Simulation summary

DFT (PBEsol) gives LiS₂Tb [R3̄m] an average volume per atom of 20 A^3/atom.

HSE06 hybrid DFT predicts that ZnAl4Sb4S [R3m] has a ΔHf of -0.4 eV/atom.

HSE06 hybrid DFT predicts that rutile (titania) has a computed band gap Eg of 3.4 eV. Experimentally, TiO2 (P42/mnm) has a band gap of 3.0 eV (rutile, direct).

HSE06 hybrid DFT predicts that O₂Pb₂Se₂Zr [I4/mmm] (uniaxial strain ∥ [110]: +2%) has a length of lattice vector a of 4.229 Å, a c lattice constant of 16.15 Å, a crystal density of 8.001 g/cc, a mean nearest-neighbour (NN) spacing of 2.558 Å, a shortest Pb–neighbor distance in the first coordination shell of 3.016 Å and a largest Pb–ligand distance in the first coordination shell of 3.152 Å.

r2SCAN meta-GGA gives AlCrMn [I4mm] a Debye temperature from elastic constants of 691.6 K.

TASK gives PtS₄Zr [P2/m] (uniaxial strain ∥ [001]: -1%) a harmonic mean of the directional hole effective masses of 0.684 mₑ.

MACE-MPA-0 (machine-learned potential) gives AsBiCs₃Li₂Rb [P3m1] a ΔHf of -0.4 eV/atom.

r2SCAN meta-GGA predicts that Pb2Cd3SnS6 [P3m1] (on the lattice of Pb2Cd3SnSe6) has a mean nearest-neighbour (NN) spacing of 2.744 Å and a mean S-site bond distance (CN = 6) of 2.975 Å.

HSE06 hybrid DFT predicts that InSr [Pm3̄m] has a DOS within ~0.2 eV of EF of 0.409 states/eV per atom, a mean Fermi speed of 10.16 10⁵ m/s, an isotropic shear modulus μ (Hill approximation) of 18.20 GPa, a Hill-averaged Young's modulus of 45.25 GPa, a relative energy E_rel (reference: R3̄m structure) of -95.76 meV per atom and a Hill-averaged Poisson ratio of 0.243.

HSE06 hybrid DFT gives Ba₅O₁₄SrTi₄ [Amm2] a computed band gap Eg of 3.4 eV.

rev-vdW-DF2 gives C₂H₃HgClN [P2₁/m] an average volume per atom of 13 A^3/atom.

DFT-LDA predicts that body-centered cubic argon (at 2 GPa) has a computed lowest direct bandgap of 8.324 eV. As measured, Ar (Fm-3m) at ambient pressure has a band gap of 14.2 eV (exciton series limit in absorption and reflection).

r2SCAN meta-GGA predicts that Ga₂GeO₇Sn [Cm] has a computed lowest direct bandgap of 2.648 eV.

DFT-LDA gives ZnO2 [P42/mnm] a DOS within ~0.2 eV of EF of 0.930 states/eV per atom.

HSE06 hybrid DFT gives Ba₂CuPt [R3m] (-2.25% equibiaxial strain in (0001), other strain components zero) a DOS within ~0.2 eV of EF of 0.799 states/eV per atom, a mean Fermi speed of 3.640 10⁵ m/s, an E(ε) − E(0) of 9.696 meV per atom and a direction-averaged in-plane stress σip (positive for tension) of -1.847 GPa.

HSE06 hybrid DFT gives CuMo₂O₈Zn [P1̄] (at 16 GPa) a largest local magnetic moment (spin contribution) of 0.735 μ_B.

rev-vdW-DF2 gives S₂SeY₂ [R3̄m] (at the lattice parameters of Bi₂S₂Se) an isotropic shear modulus μ (Hill approximation) of 13.52 GPa, a Hill-averaged Young's modulus of 34.24 GPa, an elastic stiffness constant C11 of 88.10 GPa, an elastic stiffness constant C12 of 23.62 GPa and an elastic stiffness constant C13 of 6.72 GPa.

HSE06 hybrid DFT gives Ni₆Rh₃TaV₂ [C2/m] (+1.5% equibiaxial strain in (100)) an average volume per atom of 12 A^3/atom.

HSE06 hybrid DFT gives InNb₃Ru₄ [R3̄m] (-1.5% equibiaxial strain in (0001)) an average volume per atom of 15 A^3/atom.

vdW-DF2 gives S₄Se₂Ti₃ [P3m1] a DOS within ~0.2 eV of EF of 0.452 states/eV per atom.

r2SCAN meta-GGA gives HfTiCo2B6 [C2/m] an average volume per atom of 9 A^3/atom.

DFT-LDA gives In₂Mg₂Se₃Te₂ [P3̄m1] (remark: doubtful: it includes the strain energy of another functional's geometry) a ΔHf of -0.7 eV/atom.

SOGGA predicts that HfCrAl6 [P4/mmm] (spins 120° spiral) (remark: doubtful: it includes the strain energy of another functional's geometry) has an energy relative to the ferromagnetically initialized state of 66.33 meV per Cr atom.

r2SCAN meta-GGA predicts that IrNiSi [P4/nmm] (at 3 GPa) has a DOS within ~0.2 eV of EF of 0.755 states/eV per atom.